ZrGeO4 (space group I-4m2) by r2SCAN → mass density 5.085 g/cm³, avg. NN distance rNN 1.923 angstrom, cell length a 3.822 angstrom, lattice constant c 10.19 angstrom, mean Ge-site bond distance (CN = 6) 1.922 angstrom
BeCd3Se4 (space group R3m) by PET-OMat-S (machine-learned potential) → cell volume per atom 26.6 Å³ per atom
ZnO (space group R3m) by PBEsol → cell volume per atom 11.8 Å³ per atom; vs experiment: ZnO (P63mc): volume = 11.90 Å³/atom (293 K, diffraction)
Y2Pt3Si (space group R-3m) by PBEsol → bulk resistivity at room temperature 18.5 μΩ cm